LiGaI3 (P21/m): calculated and measured properties

Volume. Calculations give 33.6 Å³/atom with r²SCAN+rVV10, 35.3 Å³/atom with DFT-r2SCAN and 36.58 Å³/atom with DFT-PBE. In the lab it is 34.32 Å³/atom (diffraction).